DFT results

NiPd<sub>4</sub>Pt<sub>5</sub> (P4/mmm, No. 123); DFT (LDA); magnetic moment: 0.00 μB/atom
CoCu<sub>2</sub>Ni (P-6m2, No. 187); SevenNet-l3i5 (machine-learned potential); lowest optical phonon at the zone centre (negative if imaginary): 41.56 cm⁻¹
S<sub>2</sub>Sc<sub>2</sub>Se (Immm, No. 71), [001], [100] shear strain component = +4.5%; GLLB-SC; electron effective mass: 0.49 m_e
BiInS3 (R3m); HSE06+D3; volume: 24.4 Å³/atom
KNbO<sub>3</sub> (Amm2, No. 38); DFT-PBEsol; volume: 12.8 Å³/atom [expt.: volume = 12.94 Å³/atom (diffraction)]
CrRh2Ge (I4/mmm); DFT-PBEsol; density: 10.34 g/cm³; mean distance to the nearest neighbour: 2.622 Å; lattice constant a: 3.875 Å; lattice constant c: 7.066 Å; mean distance from the Ge site to its 12 nearest neighbours: 2.661 Å
CoPtNi (P3m1), +3% biaxial strain in the (11-20) plane, other dimensions held; DFT-r2SCAN; magnetic moment: 0.99 μB/atom
CuHf<sub>5</sub>Mn<sub>4</sub> (P4/mmm, No. 123), +1.2% axial strain in the [110] direction; DFT-PBEsol; lattice constant a: 3.141 Å; lattice constant c: 15.74 Å; density: 12.57 g/cm³; mean distance to the nearest neighbour: 2.684 Å; shortest distance from Mn to its first shell of neighbours: 2.643 Å; longest distance from Mn to its first shell of neighbours: 2.748 Å
CsRbMnF5 (Pmmm); DFT-HSE06; volume: 20.9 Å³/atom
Cr<sub>2</sub>Mo<sub>5</sub> (C2/m, No. 12); DFT-HSE06; formation energy: 0.36 eV/atom
Ag<sub>3</sub>HfNaTe<sub>4</sub> (P-43m, No. 215), +0.8% axial strain in the [001] direction; DFT-HSE06; density: 5.756 g/cm³; mean distance to the nearest neighbour: 2.802 Å; shortest distance from Te to its first shell of neighbours: 2.724 Å; longest distance from Te to its first shell of neighbours: 3.065 Å; mean transverse strain: -0.253 %
Cs2BaCdAs2 (C2); DFT-r2SCAN; volume: 39.4 Å³/atom
NbOs<sub>3</sub> (Pm-3m, No. 221); TM; volume: 14.7 Å³/atom
Al<sub>3</sub>Ba<sub>7</sub>O<sub>2</sub> (Cmmm, No. 65); SevenNet-l3i5 (machine-learned potential); shear modulus (Hill average): 10.11 GPa; Young's modulus (Hill average): 26.84 GPa; Poisson's ratio (Hill average): 0.328; longitudinal speed of sound in a polycrystal: 2.980 km/s; transverse speed of sound in a polycrystal: 1.509 km/s; elastic Debye temperature: 156.2 K
rutile NbO<sub>2</sub> (P4<sub>2</sub>/mnm, No. 136); HISS; bulk modulus: 284 GPa [expt.: NbO2 (tetragonal, I41/a): bulk modulus = 235.8 GPa (298 K, adiabatic, Hill average from single-crystal constants, ultrasonic pulse)]
Cr<sub>2</sub>La<sub>3</sub>N<sub>6</sub> (I4/mmm, No. 139), spin-polarized, FM; MS-PBEl; density of states within about 0.4 eV of the Fermi level: 0.460 states/eV per atom; spin polarisation near the Fermi level: 82.57 %; largest spin moment on one atom: 1.495 μB